compound  space group  system  theory  theoretical lowest direct band-gap energy E_dir [eV]  measured
strontium orthostannate  P21/m  -  r²SCAN+rVV10  3.096  Sr2SnO4 (Cmce): optical gap = 4.6 eV (roughly, at an unstated temperature, by optical absorption)
LiInS2  R3m  -  mTASK  2.434  LiInS2 (Pna21): band gap = 3.59 eV (298 K)
LiY2AuO2Te2  P-4m2  -  GW (G0W0 from HSE06)  2.358  -
Mg6TiO8  Fm-3m  -1.5% uniaxial strain along [001]  LDA+U  4.246  -
NaTl2TaO4  Cm  -  DFT-PBEsol  2.919  -
Al4TeSeS2  R3m  -  HSE06+D3(BJ)  2.052  -
In2S2Se  R-3m  -  HSE06+D3  1.480  -
InAl2P3  I-4m2  ε_[001] = +1%, uniaxial  DFT-HSE06  2.559  -